Crystal, Symmetry, System, Functional, Remark, Result, lab value
W3IrPtAl3, No. 143, -, PBEsol, -, atomic volume 15.0 Å3/atom, -
MgZn5O6, C2/m, "(100) surface, 19.1 Å film", r2SCAN, -, IP 5.19 eV, -
ThCr2Si2-type SrRh2As2, -, -, r2SCAN, -, cell length a 4.050 Å; lattice parameter c 12.14 Å; theoretical density 7.393 g/cm3; mean NN distance 2.620 Å; minimum interatomic distance 2.447 Å, "a = 4.112, c = 11.431 Å (single crystal, single-crystal X-ray diffraction)"
NaTaN2, I-42d, "(110) surface, 15.0 Å film", HSE06, -, surface energy σ 1.95 J/m², -
Bi5SbS3Te6, -, "neutral S vacancy defect (site 2 of 3) in a sheet, 30-atom supercell", HSE06, "doubtful: the cells may differ in a second way, such as a distortion that only some of them made, so their differences needn't come from the stated change", computed largest energy gap near the Fermi level 1.208 eV; computed gap between the highest occupied and lowest unoccupied levels 1.208 eV, -
In4GaPAs4, No. 8, -, PET-OMAD-S (machine-learned potential), -, formation energy -0.22 eV per atom, -
CaTl2Br4, No. 12, "(100) slab, 6.1 Å thick layer", LDA, -, computed band gap Eg 3.34 eV, -
SrYAgSTe2, Cmcm, "(010) surface, 21.4 Å film", r²SCAN+D3(BJ), -, IP 3.65 eV, -
Mo3Al8, C2/m, "Sn substituting for Al (site 2 of 4), 1 in 24", HSE06, -, ΔE_sub 1.60 eV, -
Sr2PdCuAs4, No. 38, -, PBEsol, -, B0 76 GPa, -
MgPtPdGe, No. 216, -, PBEsol, -, lowest zone-center optical phonon frequency (negative if imaginary) 90.40 cm^-1, -
NbWV2S8, No. 156, "neutral Li interstitial defect, 36-atom supercell", r²SCAN+D3(BJ), -, density of states N(E) averaged over approximately EF ± 0.4 eV 0.294 states/eV per atom; degree of spin polarisation around EF -53.79 %; net spin magnetization integrated over the cell 7.116 Bohr magnetons; largest single-site spin moment (m_max) 0.822 Bohr magnetons, -
CsOsNO3, Pnma, "(010) surface, 7.3 Å film", HSE06, -, mean NN distance 1.939 Å; separation of the film's two opposite outermost atomic planes 6.009 Å; minimum interatomic distance 1.669 Å, -
Sn2InSbTe5, No. 36, "2D form, layer count 1", rVV10, -, formation energy -0.09 eV per atom, -
HfTaSe2Te2, No. 8, "Cr substituting for Ta, doped with 25% chromium", PBEsol+DMFT, -, largest screened d-shell local moment in the paramagnetic phase 3.299 Bohr magnetons; max. d-shell μ_inst 3.522 Bohr magnetons, -
Rh2NiAl3, No. 123, "(110) slab, 8.4 Å thick layer", PBEsol, -, surface energy σ 1.92 J/m², -